K$_{2}$NiH$_{4}$ [I4/mmm], temperature: 300, mass of: H, mass: 19.0 by Boltzmann equation in r²SCAN, with H's mass set to 19 => wave-like tunneling fraction of the lattice thermal conductivity at 300 K from the Boltzmann transport equation in r2SCAN with the mass of one element altered 10.00 %, 4-phonon to total scattering rate ratio τ$_{4ph}$⁻¹/τ$_{tot}$⁻¹ for heat-carrying modes with one element's mass rescaled (phonon BTE, r2SCAN, 300 K) 20.0 %, Λ$_{50}$ at 300 K (phonon BTE, r2SCAN, mass of one element changed) 13.8 nm, BTE-calculated LTC along the a axis at 300 K using r2SCAN with one element assigned a different mass 1.51 W m⁻¹ K⁻¹, phonon thermal conductivity along the b axis at T = 300 K from r²SCAN Boltzmann transport calculations with the mass of one atomic species modified 1.51 W m⁻¹ K⁻¹, r²SCAN Boltzmann transport lattice thermal conductivity κ$_{lat}$ along c at 300 K with an artificial mass for one element 1.44 W m⁻¹ K⁻¹
CuCdBeAlTe$_{4}$ [I-4] by r²SCAN+rVV10 => incompressibility 55 GPa
MnAlSi [P4/nmm], (001) surface, no spin by r2SCAN => surface energy per unit area 1.78 J/m2
AuSbSe [Pca21] by HSE06 => smallest vertical energy difference, up to 5 eV, between the electron band and the next band near the conduction band edge in HSE06 0.36 eV, mean intralayer effective mass of electrons with the HSE06 hybrid functional 0.26 m_0
Dy$_{4}$MgAl$_{2}$ZrO$_{12}$ [P-1] by r²SCAN+rVV10 => average volume per atom 11.1 A^3/atom
Cs4ZnSb2 [R-3m] by r²SCAN+rVV10 => shear modulus 5 GPa, Young's modulus 12 GPa
Zr3Sn5O16 [Cmmm] by DD-r²SCANH with spin-orbit coupling => calculated band gap 4.68 eV
ScIr(BO$_{3}$)$_{2}$ [R-3], (10-14) surface by r2SCAN => E$_{vac}$ − E$_{VBM}$ 5.53 eV
wurtzite MnSe by r2SCAN => calculated band gap 2.38 eV [experiment: MnSe (P63mc): band gap = 3.5 eV (nanostructure, optical gap)]
In$_{3}$Se$_{4}$ [R-3m] by r2SCAN => average volume per atom 26.1 A^3/atom
MnGeO$_{4}$ [Pmn2$_{1}$] by HSE06 => calculated smallest valence-to-conduction band separation at the same k-point 2.74 eV, calculated E$_{gap}$ with SO coupling 2.71 eV
Zr$_{6}$Bi$_{2}$P [P-62m] by the bands' velocities (r²SCAN, with PBEsol's spin-orbit correction) => Drude plasma frequency from r2SCAN, SOC-corrected where applicable 2.22 eV
Lu$_{2}$ZnS$_{4}$ [Fd-3m] by r²SCAN+rVV10 => magnetic moment 0.00 μB/atom
LiAgMgGeTe4 [I-4], gap: G0W0, wavelength: 248, period: 100, width: 30, height: 150 by Meep, on r²SCAN with the gap of G0W0@r²SCAN => wire grid polarizer contrast ratio at 248 nm 49.9 dB, transmission of the wire grid at 248 nm 41 %
BeAs$_{2}$ [C2/c], temperature: 300, mass of: Be, mass: 27.0 by Boltzmann equation in PET-MAD, on a structure that the potential relaxed and DFT didn't, with Be's mass set to 27 => average κ$_{L}$ at 300 K (MLIP, BTE, one element's mass modified) 28.61 W m⁻¹ K⁻¹, κ$_{L}$ along the highest-κ$_{L}$ direction with one element's mass modified (BTE, MLIP, 300 K) 30.86 W m⁻¹ K⁻¹, smallest principal value of the MLIP-based BTE lattice thermal conductivity tensor at 300 K with the mass of one element artificially altered 24.54 W m⁻¹ K⁻¹, ratio of maximum to minimum directional lattice thermal conductivity at 300 K from the Boltzmann transport equation with a machine learning potential and a modified atomic mass for one element 1.26, mean lattice thermal conductivity κ$_{l}$ at 300 K from Boltzmann transport using an ML potential, with all elements monoisotopic and one assigned a different mass 28.61 W m⁻¹ K⁻¹, mean frequency-normalised phonon broadening at 300 K from Boltzmann transport using an ML force field with one element's atomic mass artificially changed 0.37 %
ZnPo [F-43m], temperature: 300 by Boltzmann equation in r²SCAN+rVV10 => mean phonon thermal conductivity κ$_{ph}$ at 300 K calculated using r2SCAN with van der Waals corrections 10.9 W m⁻¹ K⁻¹, lattice thermal conductivity along the least conductive direction at 300 K (BTE, r2SCAN) 10.88 W m⁻¹ K⁻¹, κ$_{L}$ anisotropy (max/min) at 300 K from the r²SCAN phonon BTE 1.00, average frequency-normalised phonon linewidth at 300 K (Boltzmann transport, r2SCAN) 0.97 %, relative coherence contribution to the lattice thermal conductivity at 300 K (BTE, r2SCAN) 0.89 %
BeCP2 [I-42d] by r2SCAN => electronic dielectric permittivity ε$_{el}$ (r2SCAN meta-GGA) 9.80
Sr$_{14}$Ge$_{11}$N$_{6}$ [Pmmn] by r²SCAN+rVV10 => ρ 4.68 g/cc, energy above the convex hull of competing phases 4 meV per atom, E$_{coh}$ 4.07 eV/atom, DOS(E$_{F}$) 0.12 per eV per atom
GaVO4 [P21/c] by r2SCAN => shear modulus 28 GPa, Young's modulus 72 GPa
MoTc$_{2}$Si [P4/mmm] by PBEsol => shear modulus 92 GPa, Young's modulus 249 GPa
Sc$_{5}$SiTe$_{5}$ [C2/m], (010) surface by r²SCAN+rVV10 => surface energy per unit area 0.54 J/m2
MgAl$_{2}$Te$_{4}$ [Amm2] by r²SCAN+rVV10 => magnetic moment 0.00 μB/atom
CaAl$_{2}$Si$_{2}$As$_{2}$ [R-3m], temperature: 300 by Boltzmann equation in PET-MAD, on a structure that the potential relaxed and DFT didn't => coherence (tunnelling) conductivity normalised to total κ$_{L}$ at 300 K (BTE, MLIP force constants) 1.15 %, relative weight of the four-phonon channel in the scattering of phonons that carry heat, from MLIP-based Boltzmann transport at 300 K 8.0 %, mean free path above which phonons carry half of the heat at 300 K (Boltzmann transport, machine-learned potential) 48.8 nm, lattice thermal conductivity along the a axis at 300 K from the Boltzmann transport equation with a machine learning interatomic potential 20.19 W m⁻¹ K⁻¹, lattice thermal conductivity κ$_{b}$ at 300 K from BTE calculations with an ML potential 20.19 W m⁻¹ K⁻¹, phonon thermal conductivity along the c axis at 300 K from the BTE with an ML potential 12.07 W m⁻¹ K⁻¹
Ni$_{4}$(AsO$_{4}$)(PO$_{4}$)F$_{2}$ [P2$_{1}$/c] by r²SCAN+U (remark: the magnetic order is undecided) => magnetic moment 0.12 μB/atom